crystal & space group & case & method & remark & result & experimental value \\
\hline
CuCdAlTe3 & C2221 & temperature: 600, bands: hse06, carriers: electrons, doping: 19 & perturbation theory (r2SCAN) & - & ion-clamped dielectric constant passed to AMSET 8.3 & - \\
ordered Cd0.2Zn0.8Se & No. 82 & - & r2SCAN+rVV10 & - & density ρ 5.43 g cm⁻³; formation energy ΔEcp relative to the most competing phases 5 meV atom⁻¹; E_coh per atom 2.96 eV/atom & - \\
In4 Se4 Sn1 & No. 205 & - & r2SCAN+rVV10 & - & calculated band gap Eg 1.37 eV & band gap = 1.6 eV (powder, diffuse reflectance UV-visible spectroscopy) \\
Pd4 Si1 & No. 87 & - & r²SCAN & - & density ρ 10.31 g cm⁻³; formation energy ΔEcp relative to the most competing phases 148 meV atom⁻¹; E_coh per atom 4.56 eV/atom; electronic density of states at the Fermi level N(EF) 0.49 per eV per atom & Pd4 Si1 (amorphous): density = 10.3 g/cm³ (298 K) \\
Ca2AsBr & R-3m & - & perturbation theory (r2SCAN) & - & ion-clamped dielectric constant passed to AMSET 5.4 & - \\
As1 S1 Y1 & No. 62 & - & r2SCAN+rVV10 & - & magnetic moment 0.00 Bohr magnetons per atom & - \\
Hf1 Ir2 & No. 141 & - & r²SCAN & - & average volume per atom 16.0 Å³/atom & - \\
Al1 Sb1 Te1 Zn1 & No. 31 & temperature: 300 & r²SCAN & - & max. principal κL (300 K, BTE, r2SCAN) 14.99 W/(m·K); directionally averaged lattice thermal conductivity κl at room temperature for a monoisotopic composition (Peierls–Boltzmann equation, r2SCAN) 14.73 W/(m·K); 4ph scattering rate Γ_4ph normalised by the total rate for heat-carrying modes at room temperature (BTE with r2SCAN force constants) 14.1 %; Λ50 at room temperature (phonon BTE, r2SCAN) 202.2 nm; lattice thermal conductivity along the a axis at room temperature from the Boltzmann transport equation with r2SCAN 14.99 W/(m·K); component of the lattice thermal conductivity tensor along b at room temperature (DFT-r2SCAN, BTE) 14.12 W/(m·K) & - \\
B3 H8 Na1 & No. 31 & (100) surface & r2SCAN+rVV10 & - & surface energy σ 0.15 J/m² & - \\
Co4ZnSi3 & R3 & - & r²SCAN & - & density ρ 7.29 g cm⁻³; formation energy ΔEcp relative to the most competing phases 31 meV atom⁻¹; E_coh per atom 4.64 eV/atom; electronic density of states at the Fermi level N(EF) 0.21 per eV per atom & - \\
Cs1 O6 Te2 & No. 166 & - & r²SCAN & - & magnetic moment 0.00 Bohr magnetons per atom & - \\
Hg1 Pb2 Sb2 & No. 139 & - & r2SCAN+rVV10 & - & calculated band gap Eg 0.00 eV & - \\
ordered Mg0.8Hg0.2S & No. 36 & (010) surface & r²SCAN & - & surface energy σ 0.53 J/m² & - \\
Ag1 Al1 Mg2 Te4 & No. 121 & carriers: electrons & a model fitted to full electron-phonon transport (PBEsol, on bands fitted to HSE06's) & - & peak directionally averaged thermoelectric power factor for electrons, predicted by a model fit to full matrix elements 6.4 μW/(cm K²) & - \\
Al1 Zn4 & No. 166 & - & r²SCAN & - & shear modulus G 17 GPa; Young's modulus (Y) 49 GPa & - \\
Ga1 N1 & - & - & BSE on r2SCAN & - & N K-edge linear dichroism 0.91 Mb; BSE core-exciton binding energy of the first N K-edge peak -2.9 eV & - \\
Cl3 Cu1 La3 & No. 214 & - & r2SCAN+rVV10 & the magnetic order is undecided & maximum on-site magnetic moment 0.06 μB; magnetization 0.04 T; absolute spin polarisation at the Fermi level 4 %; min(E_non-FM) − EFM 0.0 meV per magnetic atom & - \\
Bi1 Sc2 Te1 & No. 166 & - & r2SCAN+rVV10 & - & enthalpy of formation -1.09 eV/atom & - \\
Mo1 Te2 & No. 194 & - & HSE06+D3 & - & calculated band gap Eg 0.88 eV & band gap = 1.0 eV (indirect, bulk) \\
olivine-type LiNiPO4 & - & - & r2SCAN+U & - & density ρ 3.88 g cm⁻³; formation energy ΔEcp relative to the most competing phases -14 meV atom⁻¹ & - \\
beta-Ga2O3 & No. 12 & - & r2SCAN, quasi-harmonic to first order & - & r²SCAN linear thermal expansion coefficient αc at room temperature 5.9 10⁻⁶/K & linear thermal expansion coefficient = 4.24 10⁻⁶/K (along c, 295 K, powder X-ray diffraction) \\
Co1 Ga2 Zn1 & No. 136 & - & r²SCAN & - & bulk modulus B 114 GPa & - \\
Be1 N4 Si2 Zn1 & No. 7 & bands: hse06, direction: fastest, kelvin: 300, field: 100, length: 50 & ensemble Monte Carlo (on r2SCAN's valleys corrected by HSE06) & - & longitudinal electron mobility (∥ E, Monte Carlo) 500 cm2/V·s & - \\
Cs2SnBr6 & Fm-3m & - & HSE06 & - & average volume per atom 38.5 Å³/atom & - \\